[HSE06+D3] AlS in No. 194: cell volume per atom = 21 A^3/atom
[r²SCAN] UNiOs2 in No. 225: cell volume per atom = 16 A^3/atom
[r²SCAN] Li4P2O7 in No. 2: cell volume per atom = 11 A^3/atom [measured: Li4P2O7 (P21/c): volume 10.96 Å³/atom (diffraction)]
[r²SCAN] W2Al3Ge in No. 5: cell volume per atom = 15 A^3/atom